DFT results

At the rev-vdW-DF2 level, GaInCl2Br2 in C2/m shows a V/N of 27.1 Å³/atom. At the PET-OMAD-S+D3(BJ) (machine-learned potential) level, SrHF in F-43m (+1.5% (001) biaxial strain, out-of-plane dimension fixed) shows an E_strain of 2.739 meV atom⁻¹ and an average in-plane stress (tensile positive) of 1.812 GPa. According to PBEsol, Hf2Mo2CN3 in P-6m2 (-3% uniaxial strain along [11-20]) has a V/N of 10.7 Å³/atom. At the PET-OMat-S (machine-learned potential) level, ordered Ge0.2Si0.8C in Cm shows a softest optical mode frequency at q = 0 (negative if unstable) of 150.9 cm⁻¹. At the mBJ level, MgGa2GeN4 in Pmm2 shows an electron effective mass m* of 0.26 m_e. According to PET-OMat-S (machine-learned potential), ReMoS2Se2 in P3m1 (remark: doubtful: it includes the strain energy of another functional's geometry) has an E_form of -0.47 eV/atom. At the PBE level, InGaAl2N4 in P-42m (at 7.5 GPa) shows a softest optical mode frequency at q = 0 (negative if unstable) of 151.1 cm⁻¹. According to PET-MAD-S 1.6 (machine-learned potential), NbSi4C5 in P3m1 has a polycrystalline shear modulus in the Voigt-Reuss-Hill approximation of 129.3 GPa, an aggregate Young's modulus Y (VRH) of 320.4 GPa, an elastic tensor component C11 of 426.6 GPa, an elastic tensor component C12 of 101.4 GPa, an elastic tensor component C13 of 77.93 GPa and an elastic tensor component C33 of 472.9 GPa. According to SevenNet-0 (machine-learned potential), NbNaO2 in P3m1 has a V/N of 12.7 Å³/atom. Experiment gives NbNaO2 (P63/mmc) a volume of 11.01 Å³/atom (diffraction). According to r2SCAN, CsBa2PI2 in P-6m2 (+3.38% shear strain between [0001] and [11-20]) (remark: without LO-TO splitting) has a highest-frequency Γ mode without LO–TO splitting of 224 cm⁻¹. At the PBE level, ordered Sn0.5Si0.5O2 in P21 (uniaxially strained by -1.5% along [001]) (remark: doubtful) shows a harmonic mean of the directional hole effective masses of 4.568 m_e. At the r2SCAN level, CuS in P42/mmc shows a density of states within about 0.2 eV of the Fermi energy of 0.385 states/eV per atom and an average Fermi velocity of 6.324 10⁵ m/s. At the GW (G0W0 from LDA) level, HfZrO4 in P-4m2 (-0.8% biaxial strain in the (001) plane) shows a computed energy gap of 6.12 eV. At the LDA level, 2H-CuAlO2 in P63/mmc shows a V/N of 9.6 Å³/atom. Experiment gives it a volume of 9.99 Å³/atom (diffraction). At the PBEsol level, Ba2HfPbO6 in P4/mmm shows a V/N of 15.0 Å³/atom. According to PBEsol, Al2AgCo in P4/mmm (-2.4% biaxial strain parallel to (001)) has a lattice strain perpendicular to the (001) planes of 4.018 %. At the PBEsol level, wurtzite CdS in P63mc (-1% biaxial strain in the (0001) plane) shows a lattice strain perpendicular to the (0001) planes of 0.938 %. At the PBE level, Si3Ge3N8 in Pm (+2.4% biaxial strain in the (001) plane, other dimensions held) shows an avg. NN distance r_NN of 1.795 Å, a shortest center-to-vertex distance in the Si coordination polyhedron of 1.750 Å and a maximum first-shell bond length around silicon of 1.818 Å. According to LDA+SOC, ordered AlP0.75As0.25 in P-4m2 (+0.75% biaxial strain parallel to (001)) (remark: doubtful) has an electron effective mass m* of 0.31 m_e. At the PBE level, 8H-ZnS in P63mc (+0.75% uniaxial strain along [0001]) shows a unit-cell edge length a of 3.839 Å, a unit-cell parameter c of 25.34 Å, a density of 4.003 g/cm³, an avg. NN distance r_NN of 2.357 Å, a shortest center-to-vertex distance in the S coordination polyhedron of 2.357 Å and a maximum first-shell bond length around sulfur of 2.368 Å. As measured, unstrained ZnS (8H, P63mc) has a = 3.82, c = 24.96 Å. As measured, unstrained ZnS (phase not stated) has a density of 4100 kg/m³ (Ag-activated scintillator). According to r2SCAN, Mg3Zn2Cd3Se8 in Pm has an E_form of -1.03 eV/atom. According to PBE, Ti2SrCaO6 in Pmm2 has a computed energy gap of 2.05 eV. According to HSE06@PBE, SnZrCa2O6 in Amm2 has a computed energy gap of 4.97 eV. At the PBEsol level, CdO in F-43m (+0.75% biaxial strain parallel to (001)) shows an E_strain of 0.130 meV atom⁻¹ and an average in-plane stress (tensile positive) of 0.229 GPa.